Task: estimate the GGA-PBEsol result for fluorite-type cobalt disilicide (space group Fm-3m, no. 225) (at 15 GPa).
Answer: bulk resistivity at room temperature 7.4 μΩ cm
Experimentally, CoSi2 (Fm-3m) at ambient pressure has a resistivity of 15 μΩ cm (single crystal, 298 K, high residual resistivity from defects).

Task: estimate the GGA-PBEsol result for tetragonal gold (space group I4/mmm, no. 139).
Answer: bulk resistivity at room temperature 2.4 μΩ cm
When Au (fcc, Fm-3m) is measured, the resistivity is 2.19 μΩ cm (273 K).

Q: What does GGA-PBEsol give for rock-salt ZrN (space group Fm-3m) (at 4 GPa)?
A: The bulk resistivity at room temperature is 10.6 μΩ cm.
Measurements on ZrN (NaCl type, Fm-3m) at ambient pressure find a resistivity of 13.6 μΩ cm (298 K).

Q: What does GGA-PBEsol give for hcp Y (space group P63/mmc)?
A: The bulk resistivity at room temperature is 49.6 μΩ cm.
In experiments on it, the resistivity is 59.6 μΩ cm (polycrystal, 295 K, handbook value).

Q: What does r²SCAN give for cubic TiRu (space group Pm-3m, no. 221) (same cell size and shape as VRu)?
A: The bulk resistivity at room temperature is 4.0 μΩ cm.

Task: estimate the GGA-PBEsol result for tetragonal NiAgCu₂ (space group I4/mmm, no. 139).
Answer: bulk resistivity at room temperature 2.6 μΩ cm

Task: estimate the GGA-PBEsol result for 4H-Ag (space group P63/mmc) (-1.5% biaxial strain in the (0001) plane).
Answer: bulk resistivity at room temperature 1.7 μΩ cm
When unstrained Ag (Fm-3m) is measured, the resistivity is 1.62 μΩ cm (300 K, conductivity).

Task: estimate the r²SCAN result for WNb (space group Pm-3m).
Answer: bulk resistivity at room temperature 4.7 μΩ cm